{"compound": "Pt", "space_group": "Fm-3m", "observed": "volume = 15.09 Å³/atom (diffraction)", "method": "PBEsol", "volume [Å³/atom]": 15.0}
{"compound": "BiInSb2S6", "space_group": "Cm", "system": "at 8 GPa", "method": "RS-DDH+SOC", "calculated band gap [eV]": 0.60}